Relaxed structures from a DFT study of interstitial Mo in Ga2O3 (R-3c)

They can include metastable forms and reference structures, such as a clean host or a free molecule. Learned potentials proposed many of the starting structures, and made any amorphous part.

A periodic cell (Ga32MoO48, charge +3, net moment 3 μB), relaxed in DD-RSH-CAM with forces of up to 0.17 eV/Å left:
81
Lattice="-4.9855 -8.6352 0 -9.971 0 0 -4.9855 -2.8784 -8.9624" pbc="T T T"
Ga -14.918 -8.692 -8.662
Ga -12.399 -4.343 -8.67
Ga -7.453 -4.347 -8.666
Ga -9.912 -8.681 -8.394
O -14.088 -7.111 -7.918
O -6.486 -5.838 -7.919
O -14.174 -4.433 -7.917
O -13.93 -10.121 -7.838
O -8.915 -10.114 -7.756
O -11.664 -8.856 -7.775
O -16.618 -8.777 -7.772
O -9.183 -7.08 -7.772
O -11.477 -5.784 -7.778
O -9.172 -4.496 -7.815
O -11.676 -2.781 -7.823
O -6.677 -2.832 -7.774
Ga -12.392 -7.283 -7.079
Ga -7.451 -7.23 -6.996
Ga -9.936 -2.921 -7.022
Ga -4.933 -2.906 -6.991
Ga -14.907 -5.8 -6.85
Ga -17.409 -10.119 -6.399
Ga -12.429 -10.149 -6.409
Ga -9.915 -5.785 -6.401
O -15.693 -10.285 -5.59
O -10.681 -10.287 -5.569
O -13.221 -8.57 -5.621
O -8.161 -8.527 -5.568
O -10.877 -7.268 -5.628
O -15.739 -7.149 -5.564
O -8.164 -5.944 -5.554
O -5.718 -4.396 -5.572
O -10.666 -4.234 -5.578
O -13.436 -2.926 -5.55
O -8.445 -2.906 -5.581
O -13.336 -5.808 -5.526
Ga -14.954 -8.767 -4.797
Ga -12.354 -4.266 -4.751
Ga -7.514 -4.319 -4.776
Ga -9.904 -8.702 -4.738
Ga -4.997 -5.767 -4.428
Mo -12.405 -7.233 -4.219
Ga -9.927 -2.911 -4.165
Ga -7.519 -7.264 -4.124
Ga -4.953 -2.835 -4.119
O -6.445 -8.652 -3.374
O -6.688 -3.075 -3.36
O -9.181 -1.297 -3.361
O -11.374 -8.756 -3.316
O -9.21 -7.354 -3.333
O -14.263 -7.164 -3.264
O -6.584 -5.731 -3.333
O -11.664 -5.543 -3.298
O -8.923 -4.351 -3.343
O -4.13 -4.419 -3.329
O -11.679 -3.022 -3.343
O -4.158 -1.329 -3.337
Ga -9.922 -5.785 -2.503
Ga -7.435 -1.478 -2.519
Ga -2.449 -1.457 -2.519
Ga -4.949 -5.783 -2.023
Ga -14.928 -8.661 -1.926
Ga -9.94 -8.676 -1.896
Ga -12.384 -4.347 -1.888
Ga -7.447 -4.333 -1.922
O -8.185 -2.753 -1.153
O -13.183 -8.767 -1.136
O -8.19 -8.81 -1.099
O -10.688 -7.091 -1.095
O -8.387 -5.8 -1.127
O -10.65 -4.488 -1.117
O -3.226 -2.807 -1.124
O -10.933 -1.462 -1.15
O -5.926 -1.489 -1.076
O -5.689 -7.157 -0.965
O -13.365 -5.739 -0.963
O -5.771 -4.468 -0.977
Ga -9.927 -2.891 -0.502
Ga -12.401 -7.247 -0.255
Ga -7.463 -7.248 -0.257
Ga -4.935 -2.897 -0.248

A periodic cell (Ga32MoO48, charge +2, net moment 2 μB), relaxed in DD-RSH-CAM with forces of up to 0.21 eV/Å left:
81
Lattice="-4.9855 -8.6352 0 -9.971 0 0 -4.9855 -2.8784 -8.9624" pbc="T T T"
Ga -9.99 -8.656 -8.681
Ga -12.489 -4.302 -8.68
Ga -7.469 -4.314 -8.68
Ga -14.968 -8.633 -8.434
O -9 -10.077 -7.854
O -9.184 -7.078 -7.898
O -11.528 -5.788 -7.897
O -14.213 -4.447 -7.852
O -9.234 -4.399 -7.895
O -6.734 -2.745 -7.853
O -13.968 -10.07 -7.819
O -16.711 -8.783 -7.817
O -11.706 -8.745 -7.815
O -14.225 -7.049 -7.816
O -6.53 -5.756 -7.816
O -11.71 -2.767 -7.815
Ga -12.502 -7.197 -7
Ga -7.477 -7.22 -7.001
Ga -9.968 -2.853 -7.001
Ga -4.997 -2.879 -7.035
Ga -9.982 -5.753 -6.829
Ga -17.465 -10.092 -6.429
Ga -12.459 -10.07 -6.43
Ga -14.981 -5.747 -6.428
O -15.72 -10.196 -5.602
O -10.74 -10.231 -5.61
O -13.244 -8.512 -5.602
O -8.228 -8.518 -5.633
O -15.942 -7.206 -5.601
O -13.248 -5.903 -5.632
O -8.205 -5.848 -5.551
O -5.733 -4.181 -5.609
O -13.475 -2.867 -5.609
O -8.473 -2.857 -5.632
O -10.949 -7.255 -5.545
O -10.796 -4.177 -5.549
Ga -9.936 -8.737 -4.785
Ga -14.968 -8.637 -4.763
Ga -12.585 -4.31 -4.784
Ga -7.428 -4.228 -4.784
Mo -9.983 -5.757 -4.421
Ga -12.551 -7.279 -4.177
Ga -7.381 -7.222 -4.177
Ga -4.997 -2.879 -4.195
Ga -10.015 -2.773 -4.177
O -6.486 -8.662 -3.353
O -9.148 -7.404 -3.426
O -14.245 -7.332 -3.352
O -11.828 -5.654 -3.426
O -4.038 -4.308 -3.357
O -8.971 -4.211 -3.43
O -6.713 -2.993 -3.356
O -9.217 -1.277 -3.352
O -4.24 -1.334 -3.356
O -11.49 -8.646 -3.341
O -6.73 -5.618 -3.341
O -11.728 -3.007 -3.34
Ga -4.996 -5.765 -2.532
Ga -7.497 -1.438 -2.531
Ga -2.498 -1.437 -2.531
Ga -9.984 -5.764 -2.069
Ga -9.986 -8.669 -1.964
Ga -12.498 -4.303 -1.964
Ga -7.465 -4.308 -1.965
Ga -14.969 -8.637 -1.925
O -13.23 -8.77 -1.108
O -8.251 -8.757 -1.136
O -5.755 -7.068 -1.109
O -13.444 -5.761 -1.135
O -5.745 -4.463 -1.14
O -8.255 -2.765 -1.136
O -3.255 -2.74 -1.139
O -10.965 -1.442 -1.107
O -5.993 -1.445 -1.138
O -10.731 -7.134 -1.047
O -8.423 -5.72 -1.044
O -10.796 -4.431 -1.043
Ga -4.997 -2.883 -0.499
Ga -12.5 -7.204 -0.278
Ga -7.473 -7.216 -0.278
Ga -9.976 -2.856 -0.277

A periodic cell (Ga32MoO48), relaxed in DD-RSH-CAM with forces of up to 0.17 eV/Å left:
81
Lattice="-4.9855 -8.6352 0 -9.971 0 0 -4.9855 -2.8784 -8.9624" pbc="T T T"
Ga -9.979 -8.655 -8.69
Ga -12.477 -4.306 -8.683
Ga -7.462 -4.311 -8.682
Ga -14.951 -8.642 -8.45
O -9.143 -7.092 -7.951
O -8.991 -10.084 -7.873
O -11.53 -5.802 -7.946
O -14.207 -4.442 -7.869
O -9.224 -4.377 -7.943
O -6.715 -2.741 -7.867
O -13.959 -10.078 -7.825
O -16.695 -8.783 -7.823
O -11.692 -8.745 -7.807
O -14.212 -7.053 -7.824
O -6.519 -5.749 -7.806
O -11.705 -2.773 -7.803
Ga -12.485 -7.188 -6.969
Ga -7.468 -7.219 -6.974
Ga -9.958 -2.872 -6.967
Ga -4.985 -2.876 -7.037
Ga -9.953 -5.765 -6.86
Ga -17.431 -10.102 -6.432
Ga -12.447 -10.055 -6.437
Ga -14.981 -5.756 -6.436
O -8.217 -8.545 -5.689
O -13.258 -5.879 -5.683
O -8.438 -2.852 -5.686
O -15.706 -10.161 -5.601
O -10.723 -10.223 -5.619
O -13.263 -8.533 -5.605
O -15.884 -7.23 -5.599
O -5.713 -4.173 -5.62
O -13.468 -2.862 -5.61
O -11.077 -7.35 -5.46
O -8.021 -5.912 -5.48
O -10.822 -4.013 -5.468
Ga -9.901 -8.709 -4.806
Ga -14.948 -8.646 -4.758
Ga -12.575 -4.325 -4.798
Ga -7.428 -4.222 -4.818
Mo -9.967 -5.759 -4.479
Ga -7.352 -7.192 -4.168
Ga -4.985 -2.866 -4.203
Ga -12.503 -7.293 -4.147
Ga -10.03 -2.808 -4.15
O -9.105 -7.492 -3.492
O -11.914 -5.609 -3.484
O -8.845 -4.167 -3.499
O -4.049 -4.283 -3.356
O -6.668 -2.978 -3.362
O -4.228 -1.348 -3.361
O -11.499 -8.664 -3.273
O -6.465 -8.656 -3.345
O -14.218 -7.345 -3.343
O -6.678 -5.636 -3.281
O -11.72 -2.971 -3.273
O -9.211 -1.293 -3.347
Ga -4.959 -5.762 -2.529
Ga -7.487 -1.467 -2.527
Ga -2.502 -1.412 -2.524
Ga -10.014 -5.756 -2.102
Ga -9.984 -8.649 -1.989
Ga -12.483 -4.291 -1.989
Ga -7.469 -4.336 -1.994
Ga -14.956 -8.638 -1.924
O -8.24 -8.743 -1.155
O -13.43 -5.766 -1.156
O -8.256 -2.775 -1.157
O -13.229 -8.776 -1.092
O -5.738 -7.075 -1.093
O -5.737 -4.468 -1.137
O -3.252 -2.732 -1.136
O -10.954 -1.431 -1.091
O -5.985 -1.442 -1.136
O -10.724 -7.142 -1.013
O -8.423 -5.717 -1.018
O -10.809 -4.422 -1.012
Ga -4.997 -2.883 -0.511
Ga -12.489 -7.204 -0.274
Ga -7.471 -7.207 -0.279
Ga -9.969 -2.863 -0.277
